DFT results

r2SCAN+rVV10 run on rock-salt BaTe (Fm-3m) finished: electron effective mass for density of states calculations = 0.96 m_e, effective density of states in the conduction band at 300 K = 2.4e+19 cm^-3, energy difference between the first and second conduction bands = 2.88 eV, effective mass of holes = 0.64 m_e, hole DOS mass mdh = 1.6 m_e, effective density of states in the valence band at 300 K = 5.1e+19 cm^-3
r2SCAN run on hexagonal CaAuIn (P6̄2m) finished: absorption cross section per unit volume of a small sphere in water from 400 to 700 nm = 23 μm²/μm³, absorption cross section per unit volume of a small sphere in water from 700 to 1350 nm = 5.3 μm²/μm³
r2SCAN run on orthorhombic Mn₅Sb (Cmmm) finished: ε2 at 3 eV excluding the intraband (Drude) term = 12, ε2 at 5 eV excluding the intraband (Drude) term = 10
r2SCAN run on hexagonal NbIrZn (P6̄2m) finished: shear modulus of elasticity = 76.0 GPa, tensile modulus = 204 GPa, Poisson's ratio ν = 0.35, density = 12.7 g cm⁻³, hydrostatic bulk modulus = 218 GPa, universal elastic anisotropy (AU) = 0.23
r2SCAN+rVV10 run on monoclinic aluminum bromide (AlBr₃) (P2₁/c) finished: conduction-band effective mass along the bc-plane normal = 0.38 m_e, electron effective mass along c = 0.43 m_e, electron effective mass along [010] = 0.45 m_e
r2SCAN+rVV10 run on C12H8CuI2N2O4 (P21/c) finished: V/N = 13.1 Å3/atom [experiment: volume = 13.71 Å³/atom (293 K, diffraction)]
r2SCAN run on orthorhombic TiPdIn₂ (Cmcm) finished: net spin moment = 0.00 μB/atom
r2SCAN+rVV10 run on CsLiNp2Se4 (Cmcm) finished: Cs 5p orbital occupancy per atom = 6.0, centroid of the occupied Cs 5p PDOS (E_VBM = 0) = -8.77 eV, Np 6d orbital occupancy per atom = 1.9, Np 5f orbital occupancy per atom = 4.2, centroid of the occupied Np 5f PDOS (E_VBM = 0) = -0.73 eV, Se 4p orbital occupancy per atom = 4.7
r2SCAN+rVV10 run on orthorhombic lanthanum diarsenide (LaAs₂) (Cmce) finished: La 5d projected DOS at the Fermi level (states/eV per La atom) = 0.17, La 4f projected DOS at the Fermi level (states/eV per La atom) = 0.057, As 4s projected DOS at the Fermi level (states/eV per As atom) = 0.015, As 4p projected DOS at the Fermi level (states/eV per As atom) = 0.40
r2SCAN run on tetragonal Y₅Sc₄Pd₄ (I4/m) finished: distance between the nearest scandium and palladium atoms = 2.66 Å, distance between the nearest yttrium and palladium atoms = 3.00 Å
r2SCAN run on RbLi4Ag3Cl12 (Im-3) finished: calculated band gap in the semiconducting spin channel = 1.37 eV
r2SCAN+rVV10 run on tetragonal Cs₂AgPdBr₅ (P4/mmm) finished: V/N = 33.4 Å3/atom